Computed values

[MACE-MPA-0 (machine-learned potential)] Zr4PtCu [Cmmm]: lowest optical-branch frequency at the BZ center (negative for an imaginary mode) = 39.20 cm⁻¹
[SOGGA11] tetragonal GeO2: lowest optical-branch frequency at the BZ center (negative for an imaginary mode) = 160.7 cm⁻¹, mean high-frequency relative permittivity = 4.120, static refractive index n(0) averaged over directions = 2.030, birefringence (ne − no) = 0.068; vs measured: electronic permittivity = 4.4 (along c), refractive index = 2.05 (tetragonal, rutile); GeO2 (hexagonal, P3121): size of the birefringence = 0.04
[HSE] Sr2PtH4 [I4/mmm]: lowest optical-branch frequency at the BZ center (negative for an imaginary mode) = 81.28 cm⁻¹
[r²SCAN] hcp Cd [P63/mmc], uniaxial strain ε = -0.75% along [11-20]: lowest optical-branch frequency at the BZ center (negative for an imaginary mode) = 34.37 cm⁻¹
[GGA-PBEsol] Sr2MgZnN [P4/mmm]: lowest optical-branch frequency at the BZ center (negative for an imaginary mode) = 54.01 cm⁻¹
[PET-MAD-S 1.6 (machine-learned potential)] CuCd2GaSe4 [I-4]: lowest optical-branch frequency at the BZ center (negative for an imaginary mode) = 49.14 cm⁻¹
[r2SCAN+D3(BJ)] 4H-ZnS: lowest optical-branch frequency at the BZ center (negative for an imaginary mode) = 56.36 cm⁻¹, mean high-frequency relative permittivity = 5.414, static refractive index n(0) averaged over directions = 2.327, birefringence (ne − no) = 0.013; vs measured: ZnS (wurtzite, P63mc): size of the birefringence = 0.004 (single crystal, at 1400 nm); ZnS (zincblende, F-43m): electronic permittivity = 5.14, refractive index = 2.36 (single crystal, n0)
[EAM (force field)] TiTa2W3 [Amm2]: lowest optical-branch frequency at the BZ center (negative for an imaginary mode) = 80.28 cm⁻¹